Computed values

## Cs2ZnGeTe4 (#121)
PET-OMat-S (machine-learned potential) results
frequency of the lowest Γ-point optical mode (negative values denote imaginary frequencies): 31.58 cm-1

## TiIrRhPt (#47), +3% [100] uniaxial strain
PBEsol results
frequency of the lowest Γ-point optical mode (negative values denote imaginary frequencies): 126.3 cm-1

## B3AlSb3As (#38), under 1.5 GPa
PBEsol results
frequency of the lowest Γ-point optical mode (negative values denote imaginary frequencies): 72.49 cm-1

## B2Al2PAs3 (Cm)
PET-OMat-S+D3(BJ) (machine-learned potential) results
frequency of the lowest Γ-point optical mode (negative values denote imaginary frequencies): 86.85 cm-1

## ordered Sn0.75Ge0.25Se (#6)
r2SCAN+rVV10 results
frequency of the lowest Γ-point optical mode (negative values denote imaginary frequencies): 34.22 cm-1

## WSi (#129), +2% [100] uniaxial strain
HSE06 results
frequency of the lowest Γ-point optical mode (negative values denote imaginary frequencies): 172.6 cm-1

## Zn4InGaO7 (P63/mmc)
r2SCAN results
frequency of the lowest Γ-point optical mode (negative values denote imaginary frequencies): 26.32 cm-1
average ε_∞: 4.152
orientationally averaged refractive index in the long-wavelength limit: 2.038

## InNbO4 (#13)
CHGNet 0.3.0 (machine-learned potential) results
frequency of the lowest Γ-point optical mode (negative values denote imaginary frequencies): 101.5 cm-1

## Pb3SnSe4 (#65)
r2SCAN results
frequency of the lowest Γ-point optical mode (negative values denote imaginary frequencies): -39.72 cm-1

## Co2PtNi (#139), -3% (100) biaxial strain
EAM (force field) results
frequency of the lowest Γ-point optical mode (negative values denote imaginary frequencies): 157.0 cm-1

## AuRhSe2 (#166)
PET-OMAD-S (machine-learned potential) results
frequency of the lowest Γ-point optical mode (negative values denote imaginary frequencies): 67.94 cm-1

## Zr2N (#164)
HSE06 results
frequency of the lowest Γ-point optical mode (negative values denote imaginary frequencies): 158.7 cm-1

## GaAlSSe2 (#9), -1.5% (001) biaxial strain
PBE0-1/3 results
frequency of the lowest Γ-point optical mode (negative values denote imaginary frequencies): 68.19 cm-1

## Ta3Te (#223)
SevenNet-l3i5 (machine-learned potential) results
frequency of the lowest Γ-point optical mode (negative values denote imaginary frequencies): 77.75 cm-1

## RuAl2 (#139), +2.25% [001] uniaxial strain
PBEsol results
frequency of the lowest Γ-point optical mode (negative values denote imaginary frequencies): 242.3 cm-1

## γ-Ca2SiO4 (#62)
r2SCAN+D3(BJ) results
frequency of the lowest Γ-point optical mode (negative values denote imaginary frequencies): 73.80 cm-1
average ε_∞: 2.831
orientationally averaged refractive index in the long-wavelength limit: 1.683
experiment: refractive index = 1.654 (powder, at 589 nm, greatest principal value, petrographic microscope)

## HfTaNbC2 (Imm2), -1% biaxial strain in the (001) plane
PBEsol results
frequency of the lowest Γ-point optical mode (negative values denote imaginary frequencies): 128.6 cm-1

## ZrNbSb (I4/mmm), +1% biaxial strain in the (100) plane
r2SCAN results
frequency of the lowest Γ-point optical mode (negative values denote imaginary frequencies): 85.31 cm-1

## Ba2CaO3 (#15)
PBEsol results
frequency of the lowest Γ-point optical mode (negative values denote imaginary frequencies): 45.24 cm-1
average ε_∞: 4.070
orientationally averaged refractive index in the long-wavelength limit: 2.017

## Na2CsNbO4 (I-42m), -1% biaxial strain in the (001) plane
r2SCAN+D3(BJ) results
frequency of the lowest Γ-point optical mode (negative values denote imaginary frequencies): 91.83 cm-1
average ε_∞: 2.878
orientationally averaged refractive index in the long-wavelength limit: 1.696
extraordinary minus ordinary refractive index: 0.016

## InGaAl3N5 (#160)
PET-MAD-S 1.6 (machine-learned potential) results
frequency of the lowest Γ-point optical mode (negative values denote imaginary frequencies): 75.79 cm-1
average lattice thermal conductivity at 300 K: 80.31 W m-1 K-1
basal-plane (⊥ c) lattice thermal conductivity at T = 300 K: 106.2 W m-1 K-1
κ_L,c(300 K): 28.60 W m-1 K-1
mean phonon thermal conductivity κ_ph at 300 K, excluding phonon-isotope scattering: 84.18 W m-1 K-1

## W3MoSe8 (P-6m2)
GFN1-xTB (tight binding) results
remark: doubtful: it relaxed to a cell whose proportions differ from the given one's by over 8%
frequency of the lowest Γ-point optical mode (negative values denote imaginary frequencies): 14.82 cm-1

## Sc2HfIr2 (#164), +1.5% [11-20] uniaxial strain
PBEsol results
frequency of the lowest Γ-point optical mode (negative values denote imaginary frequencies): 118.3 cm-1

## w-BN (#186)
MACE-MPA-0+D3(BJ) (machine-learned potential) results
frequency of the lowest Γ-point optical mode (negative values denote imaginary frequencies): 486.7 cm-1